Calculated properties

At the r²SCAN+rVV10 level, HgBaS2 (Pmc21, No. 26) shows a formation enthalpy of -1.40 eV per atom.

At the r²SCAN level, Nb4AgLaO12 (P2/c, No. 13) shows a formation enthalpy of -2.84 eV per atom.

At the r²SCAN+rVV10 level, alpha-boron trioxide shows a formation enthalpy of -2.58 eV per atom. As measured, it has a formation enthalpy of -1270 kJ/mol (298 K, Kubaschewski thermochemical tables).

At the r²SCAN+rVV10 level, Ta2SrCl12 (I-42d, No. 122) shows a formation enthalpy of -1.91 eV per atom.

At the r²SCAN level, Y2PaCH4 (R3m, No. 160) shows a formation enthalpy of -0.70 eV per atom.

At the rev-vdW-DF2 level, BiBaPo2Te (P4/nmm, No. 129) shows a formation enthalpy of -0.79 eV per atom.

According to GGA-PBEsol, Na2PdCl4 (sodium tetrachloropalladate(II)) (P4/m, No. 83) has a formation enthalpy of -1.28 eV per atom.

According to GGA-PBEsol, TlCu2Sr2 (R-3m, No. 166) has a formation enthalpy of -0.12 eV per atom.

At the r²SCAN+rVV10 level, Li2SbBr4 (I4/mmm) shows a formation enthalpy of -1.08 eV per atom.

According to r²SCAN+rVV10, GeB4O7 (P21212, No. 18) has a formation enthalpy of -2.29 eV per atom.

At the r²SCAN level, NbLi3S4 (P-43m, No. 215) shows a formation enthalpy of -1.33 eV per atom.

According to r²SCAN+U, goethite (ferric oxyhydroxide) has a formation enthalpy of -1.49 eV per atom. When it is measured, the formation enthalpy is -561.9 kJ/mol (goethite).

At the r²SCAN level, PdGe2S2 (R-3, No. 148) shows a formation enthalpy of -0.32 eV per atom.

According to optB86b-vdW, AuGeAs (R3m) has a formation enthalpy of 0.04 eV per atom.

At the r²SCAN+rVV10 level, NbAgRb2Te4 (Fddd, No. 70) shows a formation enthalpy of -0.77 eV per atom.

According to r²SCAN+rVV10, NiCs2Te4 (Cmcm, No. 63) has a formation enthalpy of -0.66 eV per atom.

According to r²SCAN+D4, LuZnGaC2 (P3m1) has a formation enthalpy of -0.09 eV per atom.

At the r²SCAN level, NaLi(N3)2 (P3m1) shows a formation enthalpy of -0.11 eV per atom.

According to GGA-PBEsol, SnPtPa (F-43m, No. 216) has a formation enthalpy of -0.72 eV per atom.

According to r²SCAN+rVV10, Pt3Rb2S4 (Fmmm, No. 69) has a formation enthalpy of -0.83 eV per atom.

According to DFT-LDA, InPd3 (P4/mmm, No. 123) has a formation enthalpy of -0.47 eV per atom. When InPd3 (I4/mmm) is measured, the formation enthalpy is -212.6 kJ/mol (powder, 320 K, liquid-tin solution calorimetry).

According to r²SCAN, Li4FeSb2 (P4122) has a formation enthalpy of -0.50 eV per atom.

According to GGA-PBEsol, Ti3Nd2O9 (C2/m, No. 12) has a formation enthalpy of -3.32 eV per atom.

According to r²SCAN+rVV10, Pb2Ti3O8 (C2/m) has a formation enthalpy of -2.74 eV per atom.

At the r²SCAN level, Cd3Po2S (Imm2, No. 44) shows a formation enthalpy of -0.48 eV per atom.

At the r²SCAN level, Au2Nb (P6/mmm, No. 191) shows a formation enthalpy of -0.17 eV per atom.

At the r²SCAN level, HgLi4 (I4/m, No. 87) shows a formation enthalpy of -0.24 eV per atom.

At the r²SCAN level, Rh2Ni2LaSi (Cmmm, No. 65) shows a formation enthalpy of -0.69 eV per atom.

At the r²SCAN+D4 level, MoO3·H2O (Cc, No. 9) shows a formation enthalpy of -1.65 eV per atom. In experiments on H2MoO4 (P-1), the formation enthalpy is -1046 kJ/mol (white form).

According to r²SCAN, Nb3KO7 (I-4m2, No. 119) has a formation enthalpy of -2.74 eV per atom.

According to r²SCAN, PtAcH2 (R-3m, No. 166) has a formation enthalpy of -0.81 eV per atom.

According to r²SCAN, PdMg3 (P63/mmc, No. 194) has a formation enthalpy of -0.39 eV per atom.